First-principles data

BiC$_4$Y$_8$ (C2/m, monoclinic), neutral Vac$_{\mathrm{Y}}$ defect (site 2 of 4), 26-atom cell, from the pure elements by HSE06 (remark: doubtful: it includes the strain energy of another functional's geometry) => formation enthalpy 2.8 eV
Be17Ta2 (R-3m), neutral Be vacancy (10-fold site), 38-atom cell, Ta-rich by rev-vdW-DF2 (remark: doubtful: it includes the strain energy of another functional's geometry) => formation enthalpy 1.3 eV
AlNi$_4$ (100) surface (Imma, orthorhombic), 7.6 Å film by PBEsol => calculated E$_{gap}$ 0.0 eV
Mg$_2$SiSnSr (100) surface (I4mm, tetragonal), 6.9 Å film by v2-sregTM => mean density of states in a window of roughly ±0.2 eV centred on E$_F$ 0.535 states/eV per atom
AgAlS$_4$Zn$_2$ (I$\bar{4}$2m, tetragonal), Ga$_{\mathrm{Zn}}$ defect, 1 in 8 by r2SCAN => a 5.573 Å, length of lattice vector c 10.64 Å, doped-site bond distance d$_{avg}$, averaged over the 4 nearest neighbours 2.461 Å, ΔV/V (per-atom volumes) 1.365 %
KCr3S5 (C2/m), neutral Cr vacancy (site 4 of 4), 36-atom cell, from the pure elements by optB88-vdW (remark: not the ground state; doubtful: it includes the strain energy of another functional's geometry) => formation enthalpy 2.8 eV
Mg2LaPd2 (I4/mmm), (100) surface, 10.3 Å film by HSE06 (remark: doubtful) => mean density of states in a window of roughly ±0.2 eV centred on E$_F$ 0.394 states/eV per atom
lanthanum titanium trioxide (100) surface (C2/m, monoclinic), 13.1 Å film by r2SCAN => calculated E$_{gap}$ 0.0 eV [measured: bulk LaTiO3 (Pnma): band gap 0.2 eV (300 K, optical conductivity)]